{"formula": "TaCo2", "sg": "I4/mmm", "xc": "r2SCAN", "V/N [Å³/atom]": 13.3, "experiment": "TaCo2 (Fd-3m): volume 12.59 Å³/atom (diffraction)"}
{"formula": "RbAu3Br4", "sg": "C2/m", "xc": "r2SCAN+rVV10", "V/N [Å³/atom]": 30.0}
{"formula": "Mn(OH)3", "sg": "P1", "xc": "r2SCAN+U+rVV10", "V/N [Å³/atom]": 7.4}
{"formula": "Cs2AlF5", "sg": "P4/mmm", "xc": "r2SCAN", "V/N [Å³/atom]": 20.8, "experiment": "Cs2AlF5 (Pmn21): volume 19.29 Å³/atom (295 K, diffraction)"}